At the DFT (r2SCAN) level, orthorhombic MoYC2 (102) (Pnma) shows a work function of 3.26 eV. According to DFT (r2SCAN), cubic NbScRa2O6 (Fm-3m) has an energy given off on taking up solid Si of 1.13 eV per Si atom and a mass that the first step takes up as Si of 7.6 %. According to DFT (PBE), tetragonal LuB2C2 (P4/mbm) has a volume of 9.8 Å³/atom. In the lab, LuB2C2 (P4/mbm) shows a volume of 9.76 Å³/atom (diffraction). At the DFT (PBE) level, CaCo2P2 (I4/mmm) (no spin) shows a volume of 15.0 Å³/atom. According to DFT (r2SCAN), Na3(BF4)F2 (C2/m) has a volume of 12.7 Å³/atom. According to DD-RSH-CAM, α-quartz SiO2 (P3221) has a calculated band gap of 10.85 eV. Measurements on it find a band gap of 8.9 eV (hexagonal, direct). According to r2SCAN+U, tetragonal CrSr2SbO6 (I4/m) has a density of 6.04 g/cm³. At the r2SCAN+rVV10 level, tetragonal Mg5Si2Te (P4/nmm) shows a formation energy of -0.38 eV/atom.